Computed values

When Al4TaTi3 [C2] is calculated with PBEsol (remark: without LO-TO splitting), the ω_max(Γ) is 384 cm-1.
We ran HSE06 on Ag3SbSe3 [R3c] (in the Ag3SbS3 lattice) and found that its calculated minimum vertical band gap is 1.570 eV.
When GaAgSrGe2 [I-4m2] is calculated with PBEsol (remark: without LO-TO splitting), the ω_max(Γ) is 233 cm-1.
We ran HSE06 on AuInAg [R-3m] and found that its formation energy from the elements is -0.08 eV per atom.
When Sb3Se2 [R-3m] (-3.6% biaxial strain in the (0001) plane) is calculated with HSE06 (remark: doubtful), the strain energy Es is 16.17 meV per atom.
We ran PBEsol+D3(BJ) on Sb2Se2BrCl [Cm] (remark: doubtful: it includes the strain energy of another functional's geometry) and found that its mixing enthalpy with respect to P63mc SbSeCl and P63mc SbSeBr is 1.916 meV per atom.
When Mg5S4Te [I-4m2] is calculated with PBEsol, the volume per atom is 24.4 Å³ per atom.
When Zn2TaTi3 [P-3m1] is calculated with HSE06, the D(E) averaged from about 0.2 eV below to about 0.2 eV above EF is 0.890 states/eV per atom, the arithmetic mean of the Voigt and Reuss shear moduli is 63.37 GPa, the Hill-averaged Young's modulus is 164.3 GPa, the elastic tensor component C11 is 221.6 GPa, the elastic tensor component C12 is 115.5 GPa and the elastic tensor component C13 is 75.58 GPa.
We ran HISS on FeCaOS [P2_1] (-2.4% (100) biaxial strain) and found that its volume per atom is 17.3 Å³ per atom. When unstrained FeCaOS (P63mc) is measured, the volume is 17.29 Å³/atom (293 K, diffraction).
We ran LDA on Ag (ε_[110] = +1%, uniaxial) and found that its D(E) averaged from about 0.2 eV below to about 0.2 eV above EF is 0.256 states/eV per atom, its Fermi-surface average of vF is 14.38 10⁵ m/s, its isotropically averaged Drude plasma energy is 9.380 eV, its bulk resistivity × MFP, directional mean is 8.131 10⁻¹⁶ Ω m², its strain energy Es is 0.182 meV per atom and its axial stress under uniaxial loading (tensile positive) is 0.832 GPa. When unstrained Ag (Fm-3m) is measured, the plasma energy is 9.01 eV.
When Sr2Lu2Cu2Se3S3 [Cm] is calculated with r2SCAN, the electron band mass is 0.57 mₑ.
When TiAl3-type Pd3In [I4/mmm] (+2.25% uniaxial strain along [110], other dimensions held) is calculated with r2SCAN (remark: without LO-TO splitting), the ω_max(Γ) is 188 cm-1.